First-principles data

Calculations on SnGe2O6 (C2, No. 5) (67% unlike-species pairs, C2 ordering) with DFT-r2SCAN yield a lattice constant a of 9.151 Å, a lattice constant b of 4.938 Å, a lattice constant c of 5.856 Å, a density of 4.518 g/cm³ and a mean distance to the nearest neighbour of 1.769 Å. Calculations on indium trihydride (Pm-3m, No. 221) with DFT-PBEsol (remark: doubtful: it includes the strain energy of another functional's geometry) yield an energy of formation of 0.22 eV/atom. With PET-OMat-S (machine-learned potential), we obtain for Bi3Sr2Na5 (I4/mmm, No. 139) an energy of formation of -0.49 eV/atom. With r2SCAN+rVV10, we obtain for BiMn2SrO6 (I4mm, No. 107) a density of states within about 0.2 eV of the Fermi level of 0.110 states/eV per atom, a spin polarisation near the Fermi level of 100 % and a largest spin moment on one atom of 2.944 μB. Calculations on Fe2CoNi (P4/mmm) (-0.5% biaxial strain in the (001) plane) with PW91 (remark: doubtful) yield a volume of 11.3 Å³/atom. In the lab, unstrained SiS2 (Ibam) shows a volume of 24.65 Å³/atom (diffraction). With SevenNet-0+D3(BJ) (machine-learned potential), we obtain for orthorhombic silicon disulfide (Ibam, No. 72) (biaxially strained by +0.8% in the (001) plane) a volume of 24.1 Å³/atom. With WC, we obtain for CuNi (R-3m, No. 166) (lattice parameters set to TiCu values) a net moment of 0.19 μB/atom. With DFT-r2SCAN, we obtain for Si2GeO6 (C2, No. 5) (+2.4% equibiaxial strain in (001), other strain components zero) a computed smallest direct gap of 5.599 eV. With DFT-PBEsol, we obtain for Cu2AuBr3 (P3m1, No. 156) a volume of 23.5 Å³/atom. Calculations on ZnMgO2 (Cm, No. 8) (uniaxially strained by +3% along [001]) with DFT-r2SCAN yield a mean electron mass of 0.29 m_e. In experiments on ZnSiO3 (C2/c), the volume is 11.05 Å³/atom (diffraction). Calculations on zinc metasilicate (Cm, No. 8) with DFT-PBEsol yield a volume of 9.9 Å³/atom. Calculations on Co3Zr3GeSi2 (P-62m, No. 189) with WC yield a density of states within about 0.2 eV of the Fermi level of 0.713 states/eV per atom, a spin polarisation near the Fermi level of 7.14 % and a largest spin moment on one atom of 0.280 μB. With DFT (LDA), we obtain for PbSi3 (P-4m2, No. 115) a density of states within about 0.2 eV of the Fermi level of 0.068 states/eV per atom. With DFT-PBEsol, we obtain for Sn2FeMn5 (Amm2, No. 38) (external pressure of 10 GPa) a volume of 12.5 Å³/atom. With SevenNet-0 (machine-learned potential), we obtain for SnCuAg2 (P3m1, No. 156) a shear modulus (Hill average) of 12.55 GPa, a Young's modulus (Hill average) of 35.80 GPa, an elastic constant C11 of 91.78 GPa, an elastic constant C12 of 74.00 GPa, an elastic constant C13 of 68.86 GPa and an elastic constant C33 of 122.7 GPa. Calculations on a sheet of BaSb2Te4 with DFT-PBE yield a mean electron mass of 0.11 m_e.